Simulation summary

When the (112̄0) surface plane of CdSnP₂ (R3m, no. 160) (4.2 Å thick film) is calculated with GGA-PBEsol, the mean distance to the nearest neighbour is 2.451 Å, the distance between the film's outermost nuclei is 2.924 Å and the shortest distance between two atoms is 2.429 Å. We ran MEAM (force field) on the (001) surface of Co3Cu2 (Immm) (6.3 Å film) and found that its surface energy is 1.55 J/m². We ran GGA-PBE on the (11-20) surface of CdInAlO4 (R3m) (8.4 Å film) and found that its mean distance to the nearest neighbour is 1.985 Å, its distance between the film's outermost nuclei is 7.391 Å and its shortest distance between two atoms is 1.791 Å. When the (001) surface plane of orthorhombic NiGe (Pnma, no. 62) (11.5 Å thick film) is calculated with PET-OMat-S (machine-learned potential), the surface energy is 1.24 J/m². When Sc₂InAl₃N₆ (P31m, no. 157) is calculated with LAK (remark: doubtful: it includes the strain energy of another functional's geometry), the formation energy is -1.32 eV per atom. We ran PBE+D3(BJ) on a neutral vacancy on the indium sublattice (site 6 of 6) in In₃P₂As (P3m1, no. 156) (relative to the pure elements, supercell of 36 atoms) (remark: doubtful: it includes the strain energy of another functional's geometry) and found that its formation energy is 3.49 eV. We ran GGA-PBEsol on gallium on the tin site in ordered Sn₀.₂₅Si₀.₂₅Ge₀.₅ (R3m, no. 160) (1 out of 7) and found that its density of states within about 0.4 eV of the Fermi level is 0.121 states/eV per atom. When indium on the zinc site (next to 3 S and 1 Se) in CdZn₂S₂Se (P3m1, no. 156) (1 out of 8) is calculated with GGA-PBE (remark: doubtful), the net spin moment of the cell is 0.096 μB and the largest spin moment on one atom is 0.032 μB. We ran RPBE on 2H-CuAlO2 (P63/mmc) (remark: doubtful: it includes the strain energy of another functional's geometry) and found that its formation energy is -1.91 eV per atom. We ran GGA-PBEsol on the (001) surface of ZrTi4N5 (Immm) (22.8 Å film) and found that its surface energy is 2.92 J/m². We ran DFT-LDA on the (010) surface plane of FeSbS (P2₁/c, no. 14) (8.8 Å thick film) (remark: doubtful) and found that its work function is 4.77 eV. When ordered Ta₀.₅Nb₀.₅Bi (Pc, no. 7) is calculated with r²SCAN (remark: doubtful: it includes the strain energy of another functional's geometry), the energy of mixing from NbBi and TaBi in the I41md structure is -2.622 meV/atom. We ran r²SCAN on gallium on the magnesium site in Be₃MgO₄ (I4̄2m, no. 121) (1 out of 8) and found that its lattice constant a is 4.043 Å, its lattice constant c is 7.823 Å, its mean distance from the doped site to its 4 nearest neighbours is 1.981 Å and its change in volume per atom is 0.802 %. We ran r²SCAN on the (100) surface of TiNbO4 (I-4m2) (3.9 Å film) and found that its surface energy is 0.70 J/m². When the (110) surface plane of zincblende CdS (F4̄3m, no. 216) (12.4 Å thick film) is calculated with HSE, the electron affinity is 4.05 eV. Measurements on CdS (P63mc) find an electron affinity of 4.8 eV (single crystal, photoemission). When Zr₂TiN₃ (P3̄m1, no. 164) is calculated with PET-MAD-S 1.6 (machine-learned potential), the volume is 11.3 Å³ per atom.